Calculated properties

With PBEsol+SOC, we obtain for trigonal BaNiZnF6 (barium nickel zinc fluoride) in P312, no. 149 a max. atomic spin moment m_s of 1.668 μB and a maximum absolute local orbital moment of 0.163 μB.
Calculations on tetragonal ordered Rb0.5Na0.5MgBi in P4mm, no. 99 with SG4 yield an elastic stiffness c44 of 5.08 GPa, a Poisson's ratio (Voigt–Reuss–Hill average) of 0.266, a polycrystalline longitudinal sound velocity of 2.430 km s⁻¹, an aggregate shear-wave velocity V_S of 1.372 km s⁻¹ and an elastic-constant Debye temperature T_D of 141.6 K.
With DFT (LDA), we obtain for tetragonal ordered ZnS0.6Se0.4 in I-4m2, no. 119 a volume of 20 Å³ per atom.
Calculations on trigonal Sn3Pb3Si2 (tin lead silicide) in P3m1, no. 156 ((0001) biaxial strain, ε_∥ = +1%, ε_⊥ = 0) with DFT-PBEsol yield a lowest optical phonon frequency at Γ (imaginary shown as negative) of 18.88 1/cm.
Calculations on tetragonal ordered Mg0.5Cd0.25Zn0.25S in I-42m, no. 121 with DFT-PBEsol yield a bulk modulus K of 63 GPa.
With hybrid DFT (HSE06), we obtain for cubic Au2S (gold sulfide) in Pn-3m, no. 224 (under 2 GPa pressure) an a of 5.258 angstrom, a D_calc of 9.733 g/cm³, a mean nearest-neighbour (NN) spacing of 2.277 angstrom, a minimum distance from S to its nearest neighbors of 2.277 angstrom, a maximum distance from S to its first-shell neighbors of 2.277 angstrom and a volumetric change of -2.580 %. As measured, Au2S (Cu2O type, Pn-3m) at ambient pressure has a = 5.02 Å (metastable compound). As measured, Au2S (cubic, Pn-3m) at ambient pressure has a density of 11 g/cm³ (298 K).
Calculations on trigonal LaLuCN2O2 in P3m1, no. 156 with hybrid DFT (HSE06) yield a computed direct gap E_g,dir of 5.134 eV.
Calculations on cubic Be5Pt intermetallic in F-43m, no. 216 (+1.12% [001]/[110] shear strain) with SevenNet-l3i5 (machine-learned potential) yield a strain-induced change in total energy of 0.305 meV atom⁻¹ and a shear component of the stress tensor of 0.984 GPa.
With DFT-PBEsol, we obtain for tetragonal Ti4MoIr3 intermetallic in I4/mmm, no. 139 a lowest optical phonon frequency at Γ (imaginary shown as negative) of 100.8 1/cm, a ρ_ph(300 K) in the ab plane of 24.39 μΩ-cm, a c-axis ρ_e-ph at 300 K of 36.02 μΩ-cm, a dimensionless electron–phonon coupling λ_el-ph of 0.408 and a 300 K electron mean free path of 5.921 nm.
With DFT-PBEsol, we obtain for NaHClBr in Cm (+1.5% biaxial strain in the (100) plane, other dimensions held) a static dielectric constant κ of 8.
With DFT (r2SCAN), we obtain for monoclinic LuFCl2 in C2/c, no. 15 (under 12 GPa pressure) a lowest optical phonon frequency at Γ (imaginary shown as negative) of 99.04 1/cm, a ⟨ε_∞⟩ of 3.595 and a mean long-wavelength refractive index of 1.896.
With evGW0@r2SCAN, we obtain for trigonal Cd4Mg2Se5Te in P3m1, no. 156 (under 0.5 GPa pressure) a computed band-gap energy of 1.4 eV.
With optB88-vdW, we obtain for B2 RuAl in Pm-3m, no. 221 (+1.5% [001]/[110] shear strain) a lowest optical phonon frequency at Γ (imaginary shown as negative) of 284.1 1/cm.
With hybrid DFT (HSE06), we obtain for tetragonal Pt4NiAu intermetallic in P4/mmm, no. 123 (remark: doubtful: the run may have ended in a false, metastable or unconverged electronic or spin state; without LO-TO splitting) a highest-frequency Γ mode without LO–TO splitting of 239 1/cm.
Calculations on tetragonal Ti4Ru intermetallic in I4/m, no. 87 with DFT (r2SCAN) yield a formation energy from the elements of -0.3 eV atom⁻¹.
Calculations on monoclinic Li2ScRhO4 (lithium scandium rhodium oxide) in P2/m, no. 10 with hybrid DFT (HSE06) yield a computed direct gap E_g,dir of 3.153 eV.
Calculations on ScIn2AuO6 in P-1 with r2SCAN+D3(BJ) yield a hole effective mass m_h* harmonically averaged over directions of 1.811 m_e.
Calculations on tetragonal K4Ca4Bi3As (potassium calcium bismuth arsenide) in I4mm, no. 107 with AM05 (remark: doubtful: it includes the strain energy of another functional's geometry) yield a formation energy referenced to the P4/nmm phases of KCaAs and KCaBi of 6.473 meV atom⁻¹.
With rVV10, we obtain for trigonal Sn4TiS4Se6 in P3m1, no. 156 (under 2 GPa pressure) a volume of 24 Å³ per atom.
With hybrid DFT (HSE06), we obtain for rhombohedral Fe7Pd intermetallic in R-3m, no. 166 a computed band-gap energy of 0.0 eV.
With SevenNet-0 (machine-learned potential), we obtain for LuY2Cu in P4/mmm a volume of 27 Å³ per atom.
With GFN1-xTB (tight binding), we obtain for cubic Si in Ia-3, no. 206 (+1.2% strain applied along the [111] axis) a volume of 20 Å³ per atom. In experiments on unstrained Si (Ia-3), the volume is 18.26 Å³/atom (diffraction).
With r2SCAN+rVV10, we obtain for Heusler TaNi2Al (-0.5% equibiaxial strain in (001)) a DOS within ~0.2 eV of E_F of 0.540 states/eV per atom, a Fermi-surface average of v_F of 3.853 10⁵ m/s, a strain-induced change in total energy of 0.287 meV atom⁻¹ and an average in-plane stress (tensile positive) of -0.781 GPa.
Calculations on orthorhombic ordered Ba0.5Sr0.5Al2S2Se2 in C222, no. 21 (under 4 GPa pressure) with DFT (r2SCAN) yield a lowest optical phonon frequency at Γ (imaginary shown as negative) of 31.26 1/cm, a ⟨ε_∞⟩ of 4.765 and a mean long-wavelength refractive index of 2.183.